compound & space group & system & method & remark & result & experiment \\
\hline
B$_2$NP & P3m1, #156 & +0.8% uniaxial strain along [1-100] & GW (G0W0@PBE) & - & calculated bandgap energy 1.07 eV & - \\
Hf$_2$Li & I4/mmm, #139 & - & PBEsol & - & compression modulus 48 GPa & - \\
ZrWC$_2$ & P$\bar{6}$m2, #187 & - & PET-OMAD-S (machine-learned potential) & without LO-TO splitting & highest phonon wavenumber at q = 0 (without LO–TO splitting) 743 1/cm & - \\
WRu2In & Fm-3m & - & PBEsol & - & formation energy per atom 0.15 eV/atom & - \\
zincblende InP & - & +2% uniaxial strain along [111], other dimensions held & LDA & - & E$_{strained}$ − E$_{unstrained}$ 4.043 meV/atom; uniaxial stress (tension positive) 2.547 GPa & - \\
In & I4/mmm, #139 & +4.5% shear strain between [001] and [100] & PW91 & doubtful: the k-mesh, or the interpolation on it, may be too coarse & orientationally averaged unscreened plasma frequency 10.13 eV; ⟨ρλ⟩ (orientational average) 7.354 10⁻¹⁶ Ω m² & unstrained In (I4/mmm): plasma energy 10.9 eV (unrestricted Drude plus two-Lorentz fit) \\
SiGe & P-6m2 & +2.4% biaxial strain in the (0001) plane & PBEsol & - & polycrystalline shear modulus in the Voigt-Reuss-Hill approximation 52.90 GPa; Young's modulus (Voigt–Reuss–Hill average) 125.8 GPa; C11 143.4 GPa; C12 30.19 GPa; C13 21.49 GPa; C33 173.7 GPa & - \\
RuNbN$_2$ & P$\bar{6}$m2, #187 & - & PBEsol & - & formation energy per atom -0.19 eV/atom & - \\